Computed values

Q: What does HSE06 give for Sr2Ti3O8 (C2/m)?
A: The calculated minimum direct band gap is 4.67 eV and the calculated electronic band gap Eg with SOC included is 4.49 eV.

Task: estimate the HSE06 result for Zr9Mo4O3 (P63/mmc).
Answer: crystallographic density Dx 7.63 g/cc and energy relative to the most stable decomposition products 2 meV atom⁻¹

Task: estimate the r2SCAN result for Ta2NiB2 (P4/mbm).
Answer: avg. imaginary dielectric constant from band-to-band transitions (800–2500 nm) 29.8, volume-normalized absorption cross-section of a small spherical particle in water, averaged over λ = 700–1350 nm 5.9 μm² per μm³ and volume-normalized absorption cross-section of a small spherical particle in water, averaged over λ = 400–700 nm 11.4 μm² per μm³

Q: What does Boltzmann equation in r2SCAN give for Cu3NbTe2Se2 (Cmm2)?
A: The wave-like tunneling fraction of the lattice thermal conductivity at 300 K from the Boltzmann transport equation with r2SCAN is 0.91 %, the lattice thermal conductivity anisotropy ratio κ_max/κ_min at 300 K (BTE, r2SCAN) is 1.08, the smallest principal value of the lattice thermal conductivity tensor at 300 K from the Boltzmann transport equation with r²SCAN is 4.59 W/(m·K), the mode-averaged phonon linewidth normalized by frequency at 300 K with the r2SCAN meta-GGA is 1.4 % and the mean phonon thermal conductivity at 300 K calculated with the r2SCAN functional is 4.83 W/(m·K).

Q: What does linear response in PBEsol give for Zr5N6 (C2/m)?
A: The λe-ph is 0.65.

Task: estimate the PBEsol result for SrZn2O3 (Cmc21).
Answer: magnetization M 0.0 μB/atom

Q: What does r2SCAN give for NiAs-type PtPb?
A: The elastic shear modulus is 34 GPa and the Young's modulus of elasticity is 92 GPa.

Q: What does the Boltzmann equation for a metal (r2SCAN, scaled by Ziman's formula, with PBEsol's spin-orbit correction) give for Ni3InSn2 (P6/mmm)?
A: The r2SCAN Ziman electron-phonon resistivity at 77 K, SOC-corrected where applicable is 1.36 micro-ohm cm.

Q: What does HSE06+D3 give for ZnAlSbSe (R3m)?
A: The formation enthalpy is -0.5 eV/atom.

Q: What does r2SCAN give for HfO2 (Pca21)?
A: The average volume per atom is 11 Å^3/atom.
Measurements on HfO2 (P21/c) find a volume of 11.53 Å³/atom (diffraction).

Task: estimate the r2SCAN result for the (1 0 7) Ag4Zn3 surface (I4/mmm).
Answer: WF 4.6 eV

Q: What does r2SCAN give for ScNi2In (Fm-3m)?
A: The 300 K resistivity of 8-nm-wide square nanowires from r2SCAN, corrected for spin-orbit interaction where applicable is 21.7 micro-ohm cm, the r2SCAN Drude scattering time τ of electrons at 300 K, including any SOC correction is 11.8 fs, the r2SCAN Ziman electron-phonon resistivity at 77 K, SOC-corrected where applicable is 2.64 micro-ohm cm, the ħω_p (r2SCAN, incl. any SOC correction) is 5.37 eV, the temperature coefficient of the phonon-limited resistivity at 300 K is 0.352 % per K and the ρ_max/ρ_min over directions (r2SCAN, SOC-corrected where applicable) is 1.00.

Q: What does r2SCAN give for the (100) surface of OsSn (P213)?
A: The WF is 4.5 eV.

Task: estimate the r2SCAN result for NaLa2RuO6 (P21/c).
Answer: formation enthalpy -2.6 eV/atom

Q: What does HSE06 give for kesterite Cu2ZnGeS4 (I-4)?
A: The calculated minimum direct band gap is 2.00 eV, the crystallographic density Dx is 4.31 g/cc and the energy relative to the most stable decomposition products is -19 meV atom⁻¹.
In experiments on it, the band gap is 2.25 eV (single crystal, spectroscopic ellipsometry at room temperature). In experiments on Cu2ZnGeS4 (orthorhombic wurtz-stannite, Pmn21), the density is 4.35 g/cm³ (calculated from X-ray cell).

Task: estimate the r2SCAN+rVV10 result for the (3 1 0) brownmillerite-type Ca2Al2O5 surface (remark: may be polar).
Answer: surface energy σ 1.8 J m-2